r2SCAN+rVV10 predicts that the (10-1) surface of Zn2Sn2As3P in C2 has a surface energy per unit area of 0.94 J m-2.
r2SCAN meta-GGA gives KLiTiF6 in P312 an E_f of -3.51 eV/atom.
r2SCAN meta-GGA gives defect chalcopyrite HgGa₂S₄ a density ρ of 4.85 g/cc, a ΔE vs. competing phases of -28 meV per atom and a crystal binding energy relative to isolated atoms of 3.24 eV/atom. Experiment gives HgGa2S4 (I-4) a density of 4.9 g/cm³.
r2SCAN+DMFT at 600 K with U = 5.1 eV, paramagnetic gives Y₂Ru₂O₇ in #227 (u: 5.1, double counting: following, bands: r2scan, kelvin: 600) a DMFT bandgap Eg in the PM phase of 0.0 eV, a largest dynamically screened local magnetic moment along a single axis in the paramagnetic phase (DMFT) of 1.65 μB and a maximum DMFT instantaneous local moment √⟨m_z²⟩ of 2.05 μB.
r2SCAN meta-GGA predicts that orthorhombic perovskite CsCaI₃ has an incompressibility of 12 GPa.
diffusion Monte Carlo on cohesion (with LDA's fixed nodes) predicts that Li₂O in #225 has a diffusion Monte Carlo cohesive energy of 4.023 eV/atom. In the lab, Li2O (Fm-3m) shows a cohesive energy of 4.033 eV per atom.
HSE06 hybrid DFT gives CdAsP in #33 a theoretical minimum direct band gap of 1.90 eV, a theoretical band gap including spin-orbit coupling of 1.84 eV, a density ρ of 4.76 g/cc and a ΔE vs. competing phases of 24 meV per atom.
r2SCAN+rVV10 gives Cd2MnTe3 in Imm2 a density ρ of 5.49 g/cc, a ΔE vs. competing phases of 10 meV per atom and a crystal binding energy relative to isolated atoms of 2.78 eV/atom.
HSE06 hybrid DFT predicts that cubic GeV₄S₈ has a theoretical bandgap energy of 1.03 eV. As measured, it has a band gap of 0.35 eV (cubic lacunar spinel, single crystal, 300 K, infrared reflectivity).
r2SCAN meta-GGA predicts that CuFeO₃ in #148 has an incompressibility of 209 GPa.
r2SCAN meta-GGA gives the chalcopyrite MgSnP₂ (103) surface a surface energy per unit area of 0.86 J m-2.
r2SCAN meta-GGA gives MgPt₂Si₂ in #11 a volume per atom of 17.6 Å3/atom.